Band gap, by material and method

YTaO4 (P2/c)
- calculated, DFT (PBE): 4.04 eV
- calculated, DFT (PBEsol): 4.01 eV
- calculated, PBE0@PBE: 6.74 eV
- calculated, HSE06 hybrid DFT: 5.71 eV
- calculated, DFT-LDA: 4.01 eV
- experiment: 5.1 eV (powder, absorption edge and luminescence excitation)

Pb5V3O12Cl (P63/m)
- calculated, r2SCAN+rVV10: 2.92 eV
- calculated, r2SCAN meta-GGA: 3.02 eV
- calculated, HSE06 hybrid DFT: 3.79 eV
- experiment: 2.99 eV (powder, diffuse reflectance)

CeAuSb2 (P4/nmm)
- calculated, DFT-LDA: 0.00 eV
- calculated, SCAN: 0.00 eV
- calculated, DFT (PBEsol): 0.00 eV
- calculated, r2SCAN meta-GGA: 0.00 eV
- calculated, DFT (PBE): 0.00 eV
- experiment: 0 eV (a metal, no gap)

stannite Cu2HgSnSe4 (I-42m)
- calculated, DFT-LDA: 0.00 eV
- calculated, DFT (PBE): 0.00 eV
- calculated, DFT (PBEsol): 0.00 eV
- calculated, r2SCAN meta-GGA: 0.00 eV
- calculated, HSE06 hybrid DFT: 0.32 eV
- experiment: 0.17 eV (tetragonal)